Computed values

[PET-MAD-S 1.6 (machine-learned potential)] BiSbSe4 in P-6m2: formation energy = -0.01 eV per atom
[DFT-LDA] YScInN3 in P3m1: formation energy = -1.66 eV per atom
[SevenNet-0 (machine-learned potential)] In3SbAs2 in P3m1: bulk modulus = 39 GPa
[GGA-PBEsol] rock-salt lithium iodide: lattice constant a = 5.902 Å, density = 4.323 g/cm³, mean distance to the nearest neighbour = 2.951 Å, shortest distance from Li to its first shell of neighbours = 2.951 Å, longest distance from Li to its first shell of neighbours = 2.951 Å; vs lab value: a = 6.026 Å (α, NaCl type, 298 K), density = 4.076 g/cm³ (cubic)
[DFT-LDA] InBN2 in P-62m (remark: doubtful: it includes the strain energy of another functional's geometry): formation energy = -0.32 eV per atom
[GGA-PBEsol] Na3Ag3P2 in Pmmm: volume = 24.6 Å³ per atom
[non-SCC DFTB (tight binding)] silica in Ima2, +0.8% isotropic strain within the (001) plane: volume = 17.1 Å³ per atom; vs lab value: unstrained SiO2 (P3221): volume = 13.03 Å³/atom (diffraction)
[MACE-MPA-0 (machine-learned potential)] ordered Ge1.5Sn1.5N4 in P-6: shear modulus (Hill average) = 47.37 GPa, Young's modulus (Hill average) = 125.7 GPa, elastic constant C11 = 182.7 GPa, elastic constant C12 = 94.95 GPa, elastic constant C13 = 72.01 GPa, elastic constant C33 = 247.5 GPa
[PBE+D3(BJ)] Ta2Te3Se in P3m1: density = 9.422 g/cm³, mean distance to the nearest neighbour = 2.725 Å, lattice constant a = 3.586 Å, lattice constant c = 13.04 Å, mean distance from the Te site to its 3 nearest neighbours = 2.785 Å
[PBE+D4] CdTe in P63/mmc: volume = 33.9 Å³ per atom; vs lab value: CdTe (F-43m): volume = 34.01 Å³/atom (diffraction)
[rigid-ion Morse (force field)] MgZn2O3 in C2/m, +1.6% uniaxial strain along [100]: energy relative to the unstrained cell = 2.027 meV/atom, uniaxial stress, positive in tension = 4.396 GPa
[GGA-PBEsol] YCo5 in P6/mmm, -1% biaxial strain in the (0001) plane: density of states within about 0.2 eV of the Fermi level = 1.555 states/eV per atom, spin polarisation near the Fermi level = -75.13 %, largest spin moment on one atom = 1.444 μB, energy relative to the unstrained cell = 2.121 meV/atom, mean in-plane stress, positive in tension = -2.794 GPa; vs lab value: unstrained YCo5 (CaCu5 type, P6/mmm): ordered moment = 1.72 μB (for Co, 3g site, neutron diffraction)